Computed values

| Crystal | Space group | Case | Functional | Remark | Result | measured |
|---|---|---|---|---|---|---|
| orthorhombic Ni<sub>3</sub>P | #63 | - | hybrid DFT (HSE06) | - | density of states within about 0.2 eV of the Fermi energy 0.287 states/eV per atom | - |
| rhombohedral Sc<sub>2</sub>SnN (11-20) surface | #166 | t<sub>film</sub> = 9.8 Å | hybrid DFT (HSE06) | doubtful: it includes the strain energy of another functional's geometry | specific surface energy 1.47 J/m² | - |
| Zr2VS4Te2 | - | P substituting for Te (next to 2 V and 1 Zr) in a sheet, 1 in 6 | DFT (PBEsol) | - | energy of substitution 0.61 eV | - |
| trigonal SrMnTeO<sub>6</sub> | #149 | - | HSE12 | - | net spin moment 0.33 μB per atom | - |
| tetragonal NiAg<sub>8</sub> (110) surface | #139 | t<sub>film</sub> = 12.0 Å | DFT (r2SCAN) | - | work function Φ 4.26 eV | - |
| B33 HfPt | - | neutral vacant Pt site (VPt), 24-atom host supercell, Hf-rich regime | r2SCAN+SOC | doubtful: it includes the strain energy of another functional's geometry | defect formation energy 1.22 eV | - |
| RhAl2 | P-62m | - | r2SCAN+SOC | - | density of states within about 0.4 eV of the Fermi energy 0.274 states/eV per atom | - |
| rhombohedral Y<sub>2</sub>STe<sub>2</sub> | #160 | - | HSE06+D3(BJ) | - | calculated energy gap 1.96 eV | - |
| trigonal Fe<sub>3</sub>Co<sub>2</sub>Ni (11-20) surface | #156 | t<sub>film</sub> = 3.7 Å | MEAM (force field) | not the ground state | specific surface energy 2.24 J/m² | - |
| Fe14AlSi | P4/mmm | - | DFT (LDA) | - | density of states within about 0.4 eV of the Fermi energy 1.072 states/eV per atom; spin polarization near E<sub>F</sub> 1.01 %; maximum local spin moment 2.335 μ_B | - |
| Sc3AuO6 | P-1 | - | hybrid DFT (HSE06) | - | calculated energy gap 3.57 eV | - |
| Nb2IrPdSi2 | Pmc21 | (010) surface, 14.6 Å film | DFT (LDA) | - | density of states within about 0.2 eV of the Fermi energy 0.739 states/eV per atom | - |
| tetragonal CaY<sub>2</sub>In<sub>9</sub> | #123 | In-site Mg (MgIn) (site 1 of 4), substituted fraction x = 1/18 | r2SCAN+SOC | - | density of states within about 0.4 eV of the Fermi energy 0.401 states/eV per atom | - |
| FrSeO2F | P21/m | - | DFT (PBEsol) | without LO-TO splitting | maximum zone-center phonon frequency (no LO-TO splitting) 879 cm⁻¹ | - |
| rhombohedral ordered Hg<sub>0.4</sub>Zn<sub>0.6</sub>Te (11-20) surface | #160 | t<sub>film</sub> = 4.4 Å | PET-OMAD-S (machine-learned potential) | - | specific surface energy 0.20 J/m² | - |
| orthorhombic LaFe<sub>2</sub>AlO<sub>6</sub> (100) surface | #44 | t<sub>film</sub> = 5.6 Å | DFT (PBEsol) | - | density of states within about 0.2 eV of the Fermi energy 0.467 states/eV per atom; spin polarization near E<sub>F</sub> -51.16 %; maximum local spin moment 2.549 μ_B | - |
| orthorhombic YZr<sub>5</sub>Zn<sub>6</sub> (001) surface | #71 | t<sub>film</sub> = 21.2 Å | DFT (r2SCAN) | - | mean nearest-neighbour (NN) spacing 2.864 Å; film thickness (nucleus to nucleus) 19.10 Å; closest atom–atom distance 2.821 Å | - |
| hexagonal Hf<sub>5</sub>Sn<sub>3</sub> | #193 | neutral interstitial Sn (Sn<sub>i</sub>), 32-atom simulation cell | DFT (LDA) | - | density of states within about 0.4 eV of the Fermi energy 0.548 states/eV per atom | - |
| triclinic Fe<sub>6</sub>Al<sub>3</sub>InSi<sub>6</sub> | #1 | - | SevenNet-0 (machine-learned potential) | - | bulk modulus B 152 GPa | - |
| tetragonal Sc<sub>5</sub>Co<sub>4</sub>Ga | #123 | - | DFT (PBEsol) | - | density of states within about 0.2 eV of the Fermi energy 0.508 states/eV per atom; maximum local spin moment 0.404 μ_B | - |
| In3GaAl2AsP5 | Cm | - | evGW0@r2SCAN | - | calculated energy gap 2.23 eV | - |
| Li2In2SiS6 | Cc | neutral S vacancy (site 6 of 6), 44-atom cell | DFT (r2SCAN) | - | calculated widest band gap in the vicinity of the Fermi level 2.375 eV; calculated electronic gap between occupied and empty levels 2.375 eV | undoped Li2In2SiS6 (Cc): optical gap = 3.61 eV (at an unstated temperature) |
| monoclinic MgPb<sub>4</sub>Se<sub>5</sub> (010) surface | #12 | t<sub>film</sub> = 8.4 Å | DFT (PBEsol) | - | VBM depth below vacuum 4.71 eV | - |
| Ni3Sn-type Mn<sub>3</sub>Sn | - | Sn-site Si (SiSn), substituted fraction x = 1/6 | PBEsol+DMFT | - | largest lasting magnetic moment of any d shell in the paramagnetic regime 3.426 μ_B; maximum equal-time d-shell moment 3.599 μ_B | - |